{"compound": "AlP", "space_group": "P63/mmc", "system": "at 3 gigapascals", "method": "DFT-LDA", "volume [Å³/atom]": 20.4}
{"compound": "CrHgSr2S4", "space_group": "P4/mmm", "system": "strained +4.5% in shear between [001] and [100]", "method": "DFT (PBE)", "net magnetic moment [μB/atom]": 0.00}
{"compound": "NbTiHfN3", "space_group": "Imm2", "method": "r2SCAN meta-GGA", "remark": "doubtful: it includes the strain energy of another functional's geometry", "formation energy [eV/atom]": -1.72}
{"compound": "ZnSiO3", "space_group": "C2/m", "system": "+1% uniaxial strain along [010]", "method": "DFT (PBE)", "longest distance from Si to its first shell of neighbours [Å]": 1.987, "mean transverse strain [%]": -0.197}
{"compound": "NiPtSi2", "space_group": "Pmc21", "method": "DFT (PBE)", "lattice constant a [Å]": 3.467, "lattice constant b [Å]": 5.864, "lattice constant c [Å]": 5.417, "density [g/cm³]": 9.345, "mean distance to the nearest neighbour [Å]": 2.337}
{"compound": "NbRuS4", "space_group": "P21/c", "system": "at 5 GPa", "method": "DFT (PBE)", "computed band gap [eV]": 0.00}
{"compound": "MoCrTaC3", "space_group": "P3m1", "system": "(0001) biaxial strain, ε_∥ = +2%, ε_⊥ = 0", "method": "DFT (PBE)", "net magnetic moment [μB/atom]": 0.29}
{"compound": "monoclinic WP2", "measured": "volume = 14.60 Å³/atom (diffraction)", "method": "DFT (PBE)", "volume [Å³/atom]": 14.8}